r2SCAN+rVV10 predicts that monoclinic In2BiO3F3 (space group P2_1/c, #14) has a calculated band gap of 2.7 eV. r²SCAN predicts that the hydrogen interstitial in monoclinic Zr3N4 (space group C2/m, #12) (remark: may include the filling of a band) has a binding energy of a single interstitial H atom of -0.08 eV. optB86b-vdW gives gamma-GeSe an interlayer sliding barrier of 1.55 meV Å⁻² and a sliding barrier ΔE_slide (larger value if there are two inequivalent gaps) of 25.10 meV Å⁻². r2SCAN+rVV10 predicts that BaCa2Ru2O7 (space group P42/mnm) has a modulus of elasticity in shear of 70 GPa and a Young modulus of 184 GPa. r²SCAN predicts that Mg2HfZr4TiN8 (space group I4/mmm) has a bulk modulus of 243 GPa. derived from HSE06, and from the study of self-trapping (r2SCAN+rVV10, with the carrier's self-interaction removed) predicts that Cs6Ta5NbBrF35 (space group P1) has a calculated band gap minus the self-trapped hole level depth of 1.72 eV. Measurements on GeS (Pnma) find an electron affinity of 4.11 eV (photoemission ionisation energy minus band gap). Measurements on GeS (orthorhombic (GeS-type, Pnma)) find an ionisation energy of 5.7 eV (photoemission). HSE06, as a correction to r2SCAN+rVV10 predicts that orthorhombic GeS(100) surface has a HSE06-calculated ionization energy (IE) of 5.19 eV and a HSE06 electron affinity of the most stable surface of 3.41 eV. r²SCAN predicts that triclinic MoSc22YSe24S24 (space group P1, #1) has a modulus of elasticity in shear of 30 GPa and a Young modulus of 76 GPa. HSE06 gives monoclinic SnBa3P3 (space group P2_1/c, #14) a calculated direct band gap of 1.39 eV. In experiments on C (diamond, Fd-3m), the formation enthalpy is 1.895 kJ/mol (298 K, relative to graphite). HSE06+D3 gives C (space group Immm) a ΔH_f of 0.4 eV per atom. r2SCAN+rVV10 gives monoclinic Cr2Rb6Se7 (space group C2, #5) a crystal density of 3.72 g cm⁻³, a formation energy ΔE_cp relative to the most competing phases of 100 meV/atom and a cohesive energy of the solid of 3.14 eV per atom. r2SCAN+rVV10 gives alpha-CaSiN2 a crystal density of 3.35 g cm⁻³, a formation energy ΔE_cp relative to the most competing phases of 13 meV/atom and a cohesive energy of the solid of 5.65 eV per atom. r²SCAN gives the (001) surface of Cs2GaAlSe4 (space group C2/c) a specific surface energy of 0.2 J/m^2. the study of adsorption in HSE06 (starting from r2SCAN's structures) gives tetragonal Cu3As(101) surface (space group I4/mmm, #139) an E_ads(S) from HSE06 of -0.09 eV. HSE06+D3 predicts that rhombohedral ordered Y2Te1.5S1.5 (space group R3m, #160) has a total magnetic moment per atom of 0.0 Bohr magnetons per atom. Experiment gives In2Ge2O7 (C2/m) a band gap of 4.43 eV. HSE06 predicts that monoclinic In2Ge2O7 has a calculated direct band gap of 3.83 eV and a calculated E_g (with SOC) of 3.82 eV.